Crystal; Symmetry; Case; experimental value; Method; Remark; Result
PtAg3; No. 221; -; -; r2SCAN+SOC; -; "density of states within about 0.2 eV of the Fermi energy 0.304 states/eV per atom; avg. Fermi velocity vF 8.925 10⁵ m/s"
Cu3VSe3Te; No. 160; -; -; AM05+U; -; volume per atom 22.7 Å^3/atom
TiV4W; No. 216; ε_biax = +2% in the (001) plane; -; SevenNet-l3i5 (machine-learned potential); without LO-TO splitting; top zone-centre optical mode 267 cm-1
CsCuF5; No. 71; -; -; PET-MAD-S 1.6 (machine-learned potential); -; volume per atom 16.1 Å^3/atom
Ga2GeSe; No. 122; -; -; MS-PBEl; -; ΔHf -0.24 eV per atom
AlPS2Se2; No. 5; -; -; WC; -; calculated Eg 1.42 eV
VCr; No. 221; lattice parameters set to VMo values; -; mBEEF; -; calculated Eg 0.00 eV
NbV2In3; No. 12; -; -; WC; -; density of states within about 0.2 eV of the Fermi energy 0.873 states/eV per atom
Cu2SiS3; No. 36; -; -; GGA-PBEsol; -; "lowest Γ-point phonon frequency excluding acoustic modes (imaginary reported as negative) 67.45 cm-1; average high-frequency dielectric constant 9.137; n∞ (orientational average) 3.023"
Ca2IrSi; Amm2; -; -; r²SCAN; -; ΔHf -0.64 eV per atom
BaIn2PbCl6; No. 146; -; -; HSE; without LO-TO splitting; top zone-centre optical mode 221 cm-1
SnPt3O8; No. 12; -; -; PET-OMAD-S (machine-learned potential); -; incompressibility 201 GPa
Li2TiI6; R-3; on the lattice of Li2HfI6; -; HSE06+D3; -; "avg. NN distance rNN 2.798 Å; average Ti-site bond length (6 nearest neighbors) 2.751 Å"
InVO4; No. 88; -; -; HSE; -; calculated Eg 3.22 eV
Mn6InGaC2; No. 225; -; -; r²SCAN; -; volume per atom 13.0 Å^3/atom
Cd2MgS2Te; No. 119; -; -; HSE; -; volume per atom 27.4 Å^3/atom
TaNbB4; No. 47; superlattice with a 1 + 1 repeat; -; sX-LDA; -; density of states within about 0.4 eV of the Fermi energy 0.289 states/eV per atom
CsCl-type PdIn; -; ε_biax = +1% in the (111) plane; -; WC; -; "density of states within about 0.2 eV of the Fermi energy 0.359 states/eV per atom; avg. Fermi velocity vF 9.773 10⁵ m/s; total energy per atom referenced to zero strain 1.580 meV per atom; average in-plane normal stress (+ tensile, − compressive) 1.906 GPa"
PtB; No. 194; -; -; rev-vdW-DF2; without LO-TO splitting; top zone-centre optical mode 749 cm-1
chalcopyrite AgGaS2; No. 122; -; volume 21.15 Å³/atom (diffraction); r2SCAN+D4; -; volume per atom 21.2 Å^3/atom
Zr4Al; No. 87; -; -; r²SCAN; -; "density of states within about 0.2 eV of the Fermi energy 1.188 states/eV per atom; direction-averaged Drude plasma frequency 3.530 eV; Drude plasma frequency for light polarized in the basal plane 3.391 eV; free-carrier plasma energy in the c direction 3.792 eV; directionally averaged resistivity–mean free path product 12.64 10⁻¹⁶ Ω m²; basal-plane resistivity scaling figure of merit (ρ0λ) 13.83 10⁻¹⁶ Ω m²"
Y4GaAs5; No. 44; -; -; GGA-PBEsol; -; electron effective mass m* 0.87 m_0
GaAl2P2As; No. 44; -; -; r²SCAN; -; "lowest Γ-point phonon frequency excluding acoustic modes (imaginary reported as negative) 99.98 cm-1; orientation-averaged phonon thermal conductivity at room temperature 40.73 W/m·K; average lattice thermal conductivity of the isotopically pure crystal at room temperature 41.35 W/m·K"
AlCu; No. 8; -; -; GGA-PBEsol; -; "dimensionless electron–phonon coupling λel-ph 0.226; electron mean free path at room temperature 19.28 nm"